formula; symmetry; case; method; remark; result; experiment
orthorhombic Co2Ni3Si10; Immm; ε_[100] = -3%, uniaxial; GGA-PBEsol; -; "strain energy per atom 7.638 meV/atom; σ_uniaxial (tensile > 0) -6.512 GPa"; -
monoclinic Cu2TlSe2O10; C2/m; -1.5% equibiaxial strain in (001); HSE; -; maximum local spin moment 0.415 μB; -
L21 AuAgZn2; -; -; PET-OMAD-S (machine-learned potential); -; "Voigt–Reuss–Hill shear modulus 25.85 GPa; E_Hill 72.32 GPa; elastic tensor component C11 127.4 GPa; elastic tensor component C12 114.7 GPa; elastic tensor component C44 59.24 GPa; Hill-averaged Poisson ratio 0.399"; -
InGa3P4; R3m; -3% biaxial strain in the (0001) plane; PET-OMAD-S (machine-learned potential); -; "strain energy per atom 20.13 meV/atom; mean biaxial stress (tension positive) -5.245 GPa"; -
AlSb; F-43m; -; PBE+D3(BJ); -; calculated Eg (direct) 1.593 eV; smallest direct gap 2.27 eV (300 K)
hexagonal MgLaTl; P-62m; ε_[11-20] = -0.8%, uniaxial; GGA-PBEsol; -; "cell parameter a 7.742 angstrom; c 4.798 angstrom; volumetric mass density 7.389 g/cm³; average nearest-neighbor distance 3.091 angstrom; shortest Mg–X distance (X in the first shell) 2.980 angstrom; longest Mg–X distance (X = first-shell neighbor) 3.745 angstrom"; unstrained MgLaTl (P-62m): a = 7.813, c = 4.778 Å (diffraction)
rhombohedral BiAsSTe2; R3m; lattice fixed to that of BiSbSTe2; MACE-MPA-0+D3(BJ) (machine-learned potential); without LO-TO splitting; ω_max(Γ) 239 cm⁻¹; -
hexagonal MnS; P63/mmc; ε_[11-20] = -2.4%, uniaxial; GGA-PBE; -; calculated band gap Eg 0.00 eV; -
monoclinic Ga4ScAlN6; Cm; ε_[001] = -1.2%, uniaxial; r²SCAN; -; "cell parameter a 11.82 angstrom; b 3.230 angstrom; c 7.540 angstrom; volumetric mass density 5.174 g/cm³; average nearest-neighbor distance 1.934 angstrom; shortest Al–X distance (X in the first shell) 1.872 angstrom"; -
hexagonal ordered In0.5Ga0.5Se; P63mc; -1.5% equibiaxial strain in (0001); PET-OMat-S+D3(BJ) (machine-learned potential); -; volume 26.4 Å3/atom; -
orthorhombic ordered InP0.875As0.125; Fmm2; -; PET-OMAD-S (machine-learned potential); -; volume 25.7 Å3/atom; -
rhombohedral PbHgSSe; R3m; -; MACE-MPA-0 (machine-learned potential); without LO-TO splitting; ω_max(Γ) 165 cm⁻¹; -
MnSeO4; Cmcm; -; HSE; not the ground state; maximum local spin moment 4.156 μB; ordered moment 4.76 μB (α, NiSO4 type, for Mn, 5 K, neutron diffraction)
SnGeSb4S8; Cm; -; PET-OMAD-S (machine-learned potential); -; volume 24.3 Å3/atom; -
hexagonal WTa2N3; P-6m2; -; PET-OMat-S (machine-learned potential); without LO-TO splitting; ω_max(Γ) 588 cm⁻¹; -
YTlNi2F8; I422; -; PBE+U; -; formation enthalpy -2.86 eV per atom; -
eta-Cu2In; P63/mmc; lattice fixed to that of Ni2In; optB88-vdW; -; D(E) averaged from about 0.2 eV below to about 0.2 eV above EF 0.182 states/eV per atom; -
triclinic Ba2NiSn2O7; P1; -; PBE+U; -; volume 18.7 Å3/atom; -
tetragonal TiOCl2; P4/mmm; -; DFT-LDA; -; volume 20.5 Å3/atom; -
rhombohedral AgCuTa2O6; R32; ε_[0001] = +1%, uniaxial; PET-OMat-S (machine-learned potential); -; "strain energy per atom 0.602 meV/atom; σ_uniaxial (tensile > 0) 1.640 GPa"; -
hexagonal Li6PBi; P-6m2; (0001) plane strained biaxially by +1.5%, remaining dimensions unchanged; GGA-PBEsol; -; calculated band gap Eg 0.23 eV; -
tetragonal B12PbSn; P4/mmm; -; GGA-PBE; -; "volumetric mass density 5.070 g/cm³; average nearest-neighbor distance 1.905 angstrom; cell parameter a 4.210 angstrom; c 8.420 angstrom; mean distance d_avg of the 24 nearest atoms from the Sn site 3.093 angstrom"; -
Ni6GaAl; P4/mmm; +3% biaxial strain in the (001) plane, other dimensions held; GGA-PBEsol; -; "D(E) averaged from about 0.2 eV below to about 0.2 eV above EF 0.951 states/eV per atom; spin polarization around the Fermi energy -45.48 %; maximum local spin moment 0.274 μB; strain energy per atom 23.93 meV/atom; mean biaxial stress (tension positive) 11.21 GPa"; -
tetragonal Pb2ScNbO6; P4/mmm; -; SevenNet-l3i5 (machine-learned potential); -; volume 13.9 Å3/atom; -